Simulation summary

SnGe$_{2}$SiO$_{8}$ in C2, under biaxial strain of +1.5% in the (100) plane by SevenNet-0 (machine-learned potential) -> cell volume per atom 16.8 Å³/atom
lithiophilite (lithium manganese(II) phosphate), under uniaxial strain of +3% in the [001] direction by GGA-PBEsol (remark: not the ground state) -> cell volume per atom 10.8 Å³/atom; vs experiment: unstrained LiMnPO4 (Pnma): volume 10.81 Å³/atom (diffraction)
Au$_{3}$NbSe$_{4}$ in P-43m by GGA-PBE -> cell volume per atom 28.7 Å³/atom
InTaO2 in R-3m by PET-OMAD-S (machine-learned potential) -> cell volume per atom 16.3 Å³/atom